Calculated properties

## Li6Be3SiGe2 (Imm2)
DFT (PBEsol) results
average bond length from Ge to its 8 closest atoms: 2.513 Å

## Sc2CF2 (P-3m1), sheet, 4 layers
r2SCAN+D3(BJ) results
ionization potential (IP): 4.98 eV

## Ni5PdC2 (C2)
DFT (r2SCAN) results
calculated energy gap: 0.00 eV

## CuIn (I4/m), (100) surface, 4.7 Å slab
HISS results
remark: doubtful: it includes the strain energy of another functional's geometry
γ_surf: 0.82 J/m2

## Ta2CrFe3 (R-3m), neutral Ta on the Cr site, 24-atom simulation cell
DFT-LDA results
density of states N(E) averaged over approximately E_F ± 0.4 eV: 1.389 states/eV per atom
spin polarisation in the vicinity of the Fermi level: -12.37 %
net spin magnetization integrated over the cell: 8.555 μ_B
largest local magnetic moment (spin contribution): 0.914 μ_B

## V2Pt3Se5Te5 (Cm), free-standing 2D crystal, number of layers: 2
HISS results
net spin moment: 0.13 μB per atom

## AuBi (Fm-3m), (110) surface, 18.6 Å slab
HISS+SOC results
remark: doubtful: it includes the strain energy of another functional's geometry
γ_surf: 0.44 J/m2

## GaSe (C2/m), sheet, 1 layer
HSE06+D3(BJ) results
ionization potential (IP): 6.02 eV
expt.: GaSe (P-6m2): ionisation energy = 5.4 eV (ultraviolet photoemission in ultrahigh vacuum)